Calculations on HfVNi4Si4 (Cmmm) with MACE-MPA-0 (machine-learned potential) yield a ΔEf of -0.59 eV per atom.

With vdW-DF2, we obtain for IrBiTe (Pmn21) a DOS near EF (about ±0.2 eV) of 0.254 states/eV per atom, a GH of 42.00 GPa, an E_VRH of 106.1 GPa, a polycrystalline Poisson's ratio ν (Hill average) of 0.263, a longitudinal sound speed in the polycrystalline material of 3.535 km s⁻¹ and a polycrystalline transverse sound velocity of 2.004 km s⁻¹.

As measured, Ge2SSe (alloy, Pnma) has a band gap of 1.28 eV (optical absorption). With HSE06@PBE, we obtain for Ge2SSe (Pmc21) a theoretical VBM–CBM gap of 1.49 eV.

Calculations on Rb4NiO4 (C2/m) with r2SCAN yield a mean atomic volume of 19.9 Å³/atom.

With HSEsol+SOC, we obtain for SrSiCl6 (Fm-3m) (on the lattice of BaSiCl6) a theoretical VBM–CBM gap of 3.70 eV.

Calculations on LiO2Br (P42/ncm) (same cell size and shape as LiO2Cl) with rev-vdW-DF2 yield a nearest-neighbor distance averaged over all atoms of 1.827 Å and a mean distance d_avg of the 2 nearest atoms from the Br site of 1.782 Å.

Calculations on Sr2CaTi3O9 (Pm) with MACE-MPA-0 (machine-learned potential) yield a ΔEf of -3.29 eV per atom.

With PBEsol, we obtain for LiYbO2 (I41/amd) (remark: doubtful) a directionally averaged hole effective mass (harmonic mean) of 0.853 m_e.